Computed values

[LAK] GeCrTe3, Al at the Ge position in a sheet, 1/6 substitution (remark: doubtful: the moment doesn't fit the electron count, so bands are partly filled on this k-mesh): net spin moment of the cell = 18 μB, largest spin moment on one atom = 3.231 μB
[GGA-PBEsol] rhombohedral magnesium zinc tin oxide MgZnSn2O6 (R3): bulk modulus = 156 GPa
[GGA-PBEsol] NaFe4Sb12 (Im-3), Mn substituting for Fe, 1 in 8: density of states within about 0.4 eV of the Fermi level = 0.693 states/eV per atom, spin polarisation near the Fermi level = -51.83 %, net spin moment of the cell = 6.921 μB, largest spin moment on one atom = 2.473 μB
[GGA-PBE] triclinic scandium gallium nitride Sc2GaN3 (P-1): lattice constant a = 3.142 Å, lattice constant b = 5.457 Å, lattice constant c = 8.241 Å
[HSE06@PBE] tetragonal Bi2OS2 (P4/nmm), nanosheet, 2 monolayers: ionization potential = 5.22 eV
[GGA-PBEsol] rhombohedral MoRe3S4Te4 (R3m), neutral Mo on the Te site (next to 3 Re), 48-atom supercell, referenced to the pure elements: formation energy = 3.27 eV
[GGA-PBE] beta-quartz silicon(IV) oxide: volume = 14.0 Å³ per atom [expt.: volume = 13.23 Å³/atom (diffraction)]
[r²SCAN+D3(BJ)] trigonal Mo2Se3Te (P3m1), neutral vacant Mo site (next to 3 Se and 3 Te), 24-atom host supercell (remark: doubtful: the moment doesn't fit the electron count, so bands are partly filled on this k-mesh): net spin moment of the cell = 0.750 μB, largest spin moment on one atom = 0.083 μB
[GGA-PBEsol] BaSr3Mg2P3Cl3 (Cm): hole mass (harmonic mean over directions) = 1.092 m_e
[MACE-MPA-0 (machine-learned potential)] orthorhombic titanium iridium oxide TiIrO4 (Cmmm), (010)-oriented surface, slab thickness = 9.7 Å: surface energy = 0.60 J/m²
[GGA-PBEsol] orthorhombic titanium monosilicide (Cmmm), (100)-oriented surface, slab thickness = 9.0 Å: mean distance to the nearest neighbour = 2.613 Å, distance between the film's outermost nuclei = 7.298 Å, shortest distance between two atoms = 2.587 Å
[rev-vdW-DF2] tetragonal bismuth molybdenum nitride BiMoN3 (P4mm), nanosheet, 1 monolayer (remark: doubtful): electron affinity = 8.19 eV